First-principles data

At the r²SCAN level, tetragonal Co$_{2}$Pd$_{3}$Si$_{10}$ (I4/mmm) shows a density of 5.533 g cm⁻³, an average nearest-neighbor distance ⟨d$_{NN}$⟩ of 2.369 Å, a cell length a of 3.806 Å, a c-axis lattice parameter of 29.76 Å and a mean distance between the palladium site and the 8 closest atoms of 2.490 Å.
According to PET-MAD-S 1.6+D3(BJ) (machine-learned potential), beta-quartz silica has a ΔE (vs. P1 phase) of -52.34 meV per atom.
At the GGA-PBE level, orthorhombic ZrW$_{3}$Si$_{4}$ (Pmm2) ([010] axis strained uniaxially by +0.5%) shows a density of states within about 0.2 eV of the Fermi energy of 0.435 states/eV per atom.
At the GGA-PBEsol level, A15 Mo$_{3}$Ga shows a density of 10.02 g cm⁻³, an average nearest-neighbor distance ⟨d$_{NN}$⟩ of 2.528 Å, a cell length a of 4.911 Å and a mean distance between the molybdenum site and the 14 closest atoms of 2.854 Å. As measured, it has a = 4.945 Å (300 K, diffraction).
At the PET-MAD-S 1.6 (machine-learned potential) level, hexagonal K$_{2}$LiAs (P6$_{3}$/mmc) shows a lowest zone-center optical phonon frequency (negative if imaginary) of 55.37 cm⁻¹.
According to GGA-PBEsol, orthorhombic ordered Ta$_{1.5}$Nb$_{0.5}$O$_{5}$ (Pmm2) has a hole conductivity effective mass (directional harmonic mean) of 1.795 mₑ.
At the r²SCAN level, Sn3GeSi2N8 (Pm) (at 4 GPa) (remark: doubtful) shows a hole conductivity effective mass (directional harmonic mean) of 1.573 mₑ.
At the revPBE+SOC level, Ba2LaTaO6 (R-3) (at 8 GPa) shows a computed bandgap energy of 3.70 eV.
At the LDA level, tetragonal Pb$_{3}$ZrO$_{5}$ (I4/mcm) (under 3 GPa pressure) shows a computed minimum direct energy gap of 1.554 eV.
At the MS2 level, hexagonal ordered Sn$_{0.5}$Si$_{0.5}$O$_{2}$ (P6$_{3}$mc) shows an electron effective mass of 0.48 mₑ.
At the PBE+D3(BJ) level, Mg2NbTe2 (P63/mmc) shows a volume of 23.6 A^3/atom.
At the LDA level, hexagonal indium monotelluride (P6$_{3}$/mmc) shows a volume of 33.6 A^3/atom. Measurements on InTe (Fm-3m) find a volume of 29.22 Å³/atom (diffraction).
According to GGA-PBE, trigonal In$_{2}$GaN$_{2}$As (P3m1) ([0001] axis strained uniaxially by +2%) has a cell length a of 3.685 Å, a c-axis lattice parameter of 18.91 Å, a density of 6.007 g cm⁻³, an average nearest-neighbor distance ⟨d$_{NN}$⟩ of 2.212 Å, a shortest Ga–X distance (X in the first shell) of 1.964 Å and a distance from Ga to its farthest first-shell neighbor of 2.198 Å.
According to GGA-PBEsol, a two-dimensional structure of NbSnSe$_{4}$ has a density of states within about 0.2 eV of the Fermi energy of 0.451 states/eV per atom.
At the GGA-PBEsol level, rock-salt LaSb (Fm-3m) shows an elastic constant C$_{44}$ of 17.99 GPa.
According to GGA-PBEsol, tetragonal PbZn$_{4}$Se$_{5}$ (I4/mmm) (under 4 GPa pressure) has a density of states within about 0.2 eV of the Fermi energy of 0.197 states/eV per atom.
According to r²SCAN, rhombohedral bismuth ferrite (under biaxial strain of +2.25% in the (0001) plane) has a volume of 12.8 A^3/atom. When unstrained BiFeO3 (R3c) is measured, the volume is 12.40 Å³/atom (10 K, diffraction).
At the PET-OMat-S (machine-learned potential) level, orthorhombic ZrV$_{2}$TaSi$_{8}$ (C222) shows a volume of 14.3 A^3/atom.
At the GGA-PBEsol level, AlTaO4 (Cmc21) shows a ΔE$_{f}$ of -2.77 eV atom⁻¹.
At the GGA-PBEsol level, w-BN (P63mc) (+3% uniaxial strain along [0001]) shows a computed minimum direct energy gap of 7.488 eV. As measured, BN (hexagonal (layered), P63/mmc) has a smallest direct gap of 6.42 eV (film, 300 K, photocurrent excitation spectroscopy).
At the rev-vdW-DF2 level, trigonal Bi$_{3}$Sb$_{3}$Se$_{4}$S$_{2}$ (P3m1) (under 1.5 GPa pressure) shows a volume of 27.0 A^3/atom.
According to r²SCAN, tetragonal TaVO$_{5}$ (I4mm) (lattice fixed to that of TaNbO$_{5}$) has a computed minimum direct energy gap of 0.301 eV.
At the LAK level, Nb5Pt3Si8 (Pm) shows a computed bandgap energy of 0.00 eV.
According to LDA, orthorhombic LaPt$_{2}$GeAs (Pmm2) (remark: doubtful: it includes the strain energy of another functional's geometry) has a ΔE$_{f}$ of -0.96 eV atom⁻¹.